Computed values

Task: estimate the LAK result for SnCaO2S (P4mm).
Answer: volume 17.5 Å³/atom

Task: estimate the PET-OMAD-S (machine-learned potential) result for Al2InP3 (Imm2) (at 3 GPa).
Answer: volume 21.2 Å³/atom

Q: What does MACE-MPA-0 (machine-learned potential) give for YNbSe4 (C2/c)?
A: The volume is 25.2 Å³/atom.

Task: estimate the r²SCAN result for Cu4YIn (F-43m).
Answer: volume 15.4 Å³/atom

Task: estimate the AM05 result for GaZr4GeC2 (P-6m2).
Answer: volume 16.4 Å³/atom

Task: estimate the HSE06 result for Fe2Pd4CuPt (Cmmm).
Answer: volume 14.2 Å³/atom

Q: What does LDA give for AlMg3B8 (P6/mmm)?
A: The volume is 8.9 Å³/atom.

Q: What does rMS-RPBEl give for HgCsRbTe (F-43m)?
A: The volume is 48.5 Å³/atom.

Q: What does r²SCAN give for GaIr2Mn (Fm-3m)?
A: The volume is 13.8 Å³/atom.

Q: What does r²SCAN give for ZnRhF6 (R-3)?
A: The volume is 12.2 Å³/atom.

Experiment gives NaF (Fm-3m) a volume of 12.49 Å³/atom (341 K, diffraction).
Task: estimate the PBEsol result for rock-salt NaF.
Answer: volume 12.5 Å³/atom

Task: estimate the r²SCAN result for ordered AlSiAs0.75P0.25 (Cm).
Answer: volume 21.7 Å³/atom

Q: What does r2SCAN+D3(BJ)-ATM give for V4TaHf (F-43m)?
A: The volume is 15.3 Å³/atom.

Measurements on ScAgSn (P-62m) find a volume of 20.94 Å³/atom (293 K, diffraction).
Q: What does PET-OMat-S (machine-learned potential) give for ScAgSn (Amm2)?
A: The volume is 21.3 Å³/atom.

Task: estimate the r²SCAN result for InScSe2 (Cm).
Answer: volume 25.6 Å³/atom

Q: What does MACE-MPA-0 (machine-learned potential) give for Ru5Rh3 (Amm2)?
A: The volume is 13.9 Å³/atom.

Task: estimate the PET-OMat-S (machine-learned potential) result for ordered In0.5Ga0.5N (R3m).
Answer: volume 13.9 Å³/atom

Q: What does PET-OMAD-S (machine-learned potential) give for AlPt5 (P4/mmm)?
A: The volume is 14.7 Å³/atom.

Task: estimate the PBEsol result for MnNbRb2F6 (Fm-3m).
Answer: volume 15.6 Å³/atom

Experimentally, CdO (Fm-3m) has a volume of 12.95 Å³/atom (diffraction).
Task: estimate the PBEsol result for wurtzite CdO (P6_3mc).
Answer: volume 16.2 Å³/atom

Task: estimate the SevenNet-l3i5 (machine-learned potential) result for Ni2PdMoGe2 (P4mm).
Answer: volume 13.8 Å³/atom

Task: estimate the r²SCAN result for ZrTaN (P4/nmm).
Answer: volume 14.8 Å³/atom

Q: What does HSE06 give for MgAgGaS3 (Cm)?
A: The volume is 22.1 Å³/atom.

Q: What does r²SCAN give for GaInB3N5 (Cm)?
A: The volume is 8.4 Å³/atom.

Task: estimate the r²SCAN result for NiTa (P4/mmm).
Answer: volume 14.0 Å³/atom

Q: What does PBEsol give for Sc2S3 (R-3c)?
A: The volume is 20.6 Å³/atom.

Q: What does N12-SX give for GaAg2BO4 (I-4) (+1.5% biaxial strain in the (001) plane)?
A: The volume is 11.4 Å³/atom.

Task: estimate the r²SCAN result for CaSr2Te3 (P-3m1).
Answer: volume 36.0 Å³/atom

Task: estimate the MS1 result for BaAg2SiSe4 (I-42m).
Answer: volume 26.7 Å³/atom

Q: What does r²SCAN give for InCaO2Cl (C2/m)?
A: The volume is 18.2 Å³/atom.

Task: estimate the PBEsol result for Ag3VSe4 (P-43m).
Answer: volume 27.5 Å³/atom

Task: estimate the optB88-vdW result for MgSe (P4_2/mnm).
Answer: volume 27.6 Å³/atom